DFT results

| Crystal | Space group | expt. | Method | Result |
|---|---|---|---|---|
| LiCoPO4 | I-42d | - | r2SCAN+U | E_form -2.2 eV atom⁻¹ |
| WKSbO6 | P-1 | - | r2SCAN | V/N 14 Å^3/atom |
| Hg3Tl2Se4 | P2/c | Hg3Tl2Se4 (C2/c): volume 27.26 Å³/atom (293 K, diffraction) | r2SCAN+rVV10 | V/N 29 Å^3/atom |
| CuBa2F6 | Cmce | - | r2SCAN+rVV10 | largest site-resolved magnetic moment 0.76 μB; spontaneous magnetization 0.09 T; lowest energy among non-FM spin configurations, referenced to FM 0.0 meV per magnetic atom |
| SnCdTeO6 | P312 | - | HSE06 | computed bandgap energy 3.2 eV |
| U3AsP3 | Cc | - | r2SCAN | crystal density 9.95 g/cm3; signed distance to the hull of all other phases (positive above) -6 meV/atom; crystal binding energy relative to isolated atoms 5.39 eV atom⁻¹; DOS at the Fermi level 0.37 per eV per atom |
| CrCu2O5 | I4_1/a | - | r2SCAN | net spin moment 0.0 μ_B/atom |
| L12 Pd3V | - | - | PBE | crystal density 10.35 g/cm3; signed distance to the hull of all other phases (positive above) 19 meV/atom; crystal binding energy relative to isolated atoms 4.37 eV atom⁻¹; DOS at the Fermi level 1.30 per eV per atom |
| AlCsF4 | P4/mmm | - | r2SCAN0 | computed bandgap energy 10.9 eV |
| NiLaSrO4 | Cmcm | - | r2SCAN | ΔE for O2 release 3.37 eV per molecule; relative mass loss Δm/m_0 for the first O2 release step 1.6 % |
| CoNi2Ge3 | P63/mmc | - | r2SCAN | net spin moment 0.0 μ_B/atom |
| CsLiAs2O6 | P1 | - | r2SCAN | crystal density 3.89 g/cm3; signed distance to the hull of all other phases (positive above) 40 meV/atom; crystal binding energy relative to isolated atoms 4.16 eV atom⁻¹ |